First-principles data

AgPtIn2 (P4/mmm)
functional: r2SCAN-L
volume: 19.4 Å³ per atom

Ag2CaSr (Amm2)
functional: DFT-r2SCAN
volume: 29.2 Å³ per atom

In5As4Sb (R3m), +0.75% uniaxial strain along [11-20]
functional: PET-MAD-S 1.6 (machine-learned potential)
volume: 29.7 Å³ per atom

PtSi2 (Pnnm)
functional: DFT-HSE06
volume: 15.7 Å³ per atom

CaC2N2Se2 (C2/c), +1.2% [010] uniaxial strain
functional: r2SCAN+D3(BJ)
volume: 18.5 Å³ per atom

MgBaPO4F (C2/c)
functional: DFT-HSE06
volume: 13.4 Å³ per atom

TaN (P-62m), +0.8% biaxial strain in the (0001) plane
functional: DFT-PBEsol
volume: 11.3 Å³ per atom
measured: unstrained TaN (P-62m): volume = 11.34 Å³/atom (diffraction)

Ga2MgPdLa (F222)
functional: DFT-r2SCAN
volume: 20.8 Å³ per atom

copper(I) nitride (Cu3N) (Pm-3m), ε_biax = +0.8% in the (110) plane
functional: HISS
volume: 13.9 Å³ per atom
measured: unstrained Cu3N (Pm-3m): volume = 13.87 Å³/atom (diffraction)

CuLaSi (P63/mmc), -1.5% [11-20] uniaxial strain
functional: DFT-PBEsol
volume: 20.6 Å³ per atom
measured: unstrained CuLaSi (P63/mmc): volume = 21.41 Å³/atom (diffraction)

MgNi2In (P63/mmc)
functional: TPSS
volume: 15.1 Å³ per atom

FeAlSr6O2 (Fm-3m), -1.5% [111] uniaxial strain
functional: DFT-PBEsol
volume: 26.0 Å³ per atom

Bi3Sr6I2Br (C2/m)
functional: r2SCAN+D3(BJ)-ATM
volume: 39.5 Å³ per atom

GaCu3Ca2 (Cm)
functional: PET-OMat-S (machine-learned potential)
volume: 19.3 Å³ per atom

Zn3SnTe4 (I-42m)
functional: DFT-r2SCAN
volume: 32.4 Å³ per atom

AuMoTi2 (Fm-3m)
functional: MS2
volume: 15.9 Å³ per atom

Zr2C (P42/mnm)
functional: PET-OMat-S (machine-learned potential)
volume: 17.2 Å³ per atom

GaAlN2 (R3m), ε_biax = +0.8% in the (0001) plane
functional: DFT-r2SCAN
volume: 11.0 Å³ per atom

Pt7Zr (Fm-3m)
functional: DFT-PBEsol
volume: 15.5 Å³ per atom

Cd2STe (P3m1)
functional: GAM
volume: 32.5 Å³ per atom

Al3CoTa2 (R-3m)
functional: DFT-r2SCAN
volume: 14.5 Å³ per atom

GeSi4 (I-4m2), at a pressure of 0.5 GPa
functional: DFT-r2SCAN
volume: 20.5 Å³ per atom

B2AsSb (R3m), -1.5% [1-100] uniaxial strain
functional: PET-MAD-S 1.6 (machine-learned potential)
volume: 15.7 Å³ per atom

Ti2VHfN4 (Pmm2)
functional: DFT-PBEsol
volume: 9.6 Å³ per atom